DFT results

Calculations on CsSnCO3F in P-6m2 with DFT (PBEsol) (remark: without LO-TO splitting) yield a highest Γ-point phonon frequency of 1412 1/cm.
With PET-OMat-S+D3(BJ) (machine-learned potential), we obtain for CBrN in Pmmn (at 8 GPa) (remark: without LO-TO splitting) a highest Γ-point phonon frequency of 2241 1/cm. In experiments on CBrN (Pmmn) at ambient pressure, the highest zone-centre phonon is 2190 cm⁻¹ (polycrystal, 78 K, Raman).
With HSE06 hybrid DFT, we obtain for BaPdSnSi2 in I4mm (+4.5% shear strain between [001] and [110]) (remark: without LO-TO splitting) a highest Γ-point phonon frequency of 284 1/cm.
With r2SCAN meta-GGA, we obtain for MgV₂O₆ in C2/m (+1.6% biaxial strain in the (001) plane, other dimensions held) (remark: doubtful: this method may have relaxed the cell to another structure than the given one; without LO-TO splitting) a highest Γ-point phonon frequency of 1014 1/cm. As measured, unstrained MgV2O6 (C2/m) has a highest zone-centre phonon of 925 cm⁻¹ (powder, Raman).
With PET-OMAD-S (machine-learned potential), we obtain for In₂AlSb₃ in Cm (remark: without LO-TO splitting) a highest Γ-point phonon frequency of 227 1/cm.
With PET-OMAD-S (machine-learned potential), we obtain for Ti₆PdAg in Pm3̄ (remark: without LO-TO splitting) a highest Γ-point phonon frequency of 267 1/cm.
Calculations on CdBeZn₂S₄ in P3m1 (+2.25% shear strain between [1-100] and [0001]) with r2SCAN meta-GGA (remark: without LO-TO splitting) yield a highest Γ-point phonon frequency of 590 1/cm.
With r2SCAN meta-GGA, we obtain for K₂SeI₄ in I4/mmm (+3.38% shear strain between [001] and [110]) (remark: without LO-TO splitting) a highest Γ-point phonon frequency of 142 1/cm.
With r2SCAN meta-GGA, we obtain for GaAl₂P₃ in I4̄m2 (+2% biaxial strain in the (001) plane) (remark: without LO-TO splitting) a highest Γ-point phonon frequency of 444 1/cm.
With DFT (PBEsol), we obtain for CsLiS in R3̄m (remark: without LO-TO splitting) a highest Γ-point phonon frequency of 423 1/cm.
Calculations on wurtzite-derived Zn₂PN₃ (-1% uniaxial strain along [100]) with DFT (PBEsol) (remark: without LO-TO splitting) yield a highest Γ-point phonon frequency of 979 1/cm.
Calculations on ZnAlPSe in R3m with DFT (PBEsol) (remark: without LO-TO splitting) yield a highest Γ-point phonon frequency of 434 1/cm.
Calculations on MgCd₃Te₄ in I4̄2m with PET-OMAD-S (machine-learned potential) (remark: without LO-TO splitting) yield a highest Γ-point phonon frequency of 242 1/cm.
Calculations on KGeO₆I in P312 with SevenNet-0 (machine-learned potential) (remark: without LO-TO splitting) yield a highest Γ-point phonon frequency of 643 1/cm.
With MACE-MPA-0 (machine-learned potential), we obtain for Ru₂IrAg in Pmmm (remark: without LO-TO splitting) a highest Γ-point phonon frequency of 167 1/cm.
With PET-OMAD-S (machine-learned potential), we obtain for Li₂AlBSe₄ in I4̄ (remark: without LO-TO splitting) a highest Γ-point phonon frequency of 569 1/cm.